DFT results

We ran HSE06+D3 on a nanosheet of CaMgSbI (R-3m, no. 166) (number of layers: 1) and found that its calculated band gap is 2.10 eV.

When Ba2PtCu(11-20) surface (R3m, no. 160) (4.4 Å thick layer) is calculated with HSE06 hybrid DFT, the calculated band gap is 0.00 eV.

When C54 RuAl2(010) surface (8.0 Å thick layer) is calculated with PBEsol+DMFT, the calculated band gap is 0.00 eV. Experimentally, bulk RuAl2 (Fddd) has a band gap of 0.3 eV (polycrystal, 95% dense, Arrhenius fit of resistivity above 500 K).

We ran DFT-LDA on a (001) film of NiPt (about 8 Å thick) and found that its calculated band gap is 0.00 eV.

When Zn4Hf3SnO12 (P-1, no. 2) is calculated with DSH, the calculated band gap is 5.15 eV.

We ran HSE06 hybrid DFT on KTlHgSnTe4 (I222, no. 23) and found that its calculated band gap is 1.48 eV.

When V4Ru4Ni5(100) surface (I4/m, no. 87) (13.8 Å thick layer) is calculated with DFT-LDA, the calculated band gap is 0.00 eV.

When the (010) surface of Nb2Te3 (P21/m) (7.2 Å film) is calculated with DFT (PBEsol), the calculated band gap is 0.00 eV.

When TlCdBr3(001) surface (Pnma, no. 62) (7.6 Å thick layer) is calculated with SG4, the calculated band gap is 3.25 eV.

When SrAg3Ga2(100) surface (C2/m, no. 12) (14.8 Å thick layer) is calculated with mTASK, the calculated band gap is 0.00 eV.

When Cd4SnGe3As8 (C2, no. 5) is calculated with HSE06 hybrid DFT, the calculated band gap is 0.36 eV.

We ran HSE06 hybrid DFT on Ag8AlGa5 (Pm, no. 6) and found that its calculated band gap is 0.00 eV.

When the (100) surface of YCu4As2 (P42/mnm) (11.0 Å film) is calculated with r2SCAN meta-GGA, the calculated band gap is 0.00 eV.

We ran HSE06 hybrid DFT on the (110) surface of Mg5Rh4In (P4/mmm) (6.6 Å film) and found that its calculated band gap is 0.00 eV.

When K2Sb2STeSe2 (P1, no. 1) is calculated with HSE06 hybrid DFT, the calculated band gap is 1.72 eV.

We ran GW (G0W0@HSE06) on Sr3Nb2O8 (R-3m, no. 166) and found that its calculated band gap is 6.39 eV.

We ran HSE06 hybrid DFT on a (100) film of VZnGa2 (about 9 Å thick, with Nb for the outermost V) and found that its calculated band gap is 0.00 eV.

We ran HSE06 hybrid DFT on UOs2(10-10) surface (P6_3/mmc, no. 194) (9.3 Å thick layer) and found that its calculated band gap is 0.00 eV.

We ran HSE06 hybrid DFT on MnIr3(111) surface (Pm-3m, no. 221) (6.5 Å thick layer) and found that its calculated band gap is 0.00 eV.

When Sc2NbZn (P4/mmm) is calculated with HSE06 hybrid DFT, the calculated band gap is 0.00 eV.

When the (10-10) surface of Sc3AsS2 (P-3m1) (9.6 Å film) is calculated with DFT-LDA, the calculated band gap is 0.00 eV.

When a nanosheet of CuC2NH2Br (P-1, no. 2) (number of layers: 1) is calculated with TASK, the calculated band gap is 0.99 eV.

When PdIn2(111) surface (Fm-3m, no. 225) (14.7 Å thick layer) is calculated with HSE06 hybrid DFT, the calculated band gap is 0.00 eV.

When Ag2Al2SSe3(100) surface (C2, no. 5) (16.3 Å thick layer) is calculated with HSE06 hybrid DFT, the calculated band gap is 2.54 eV.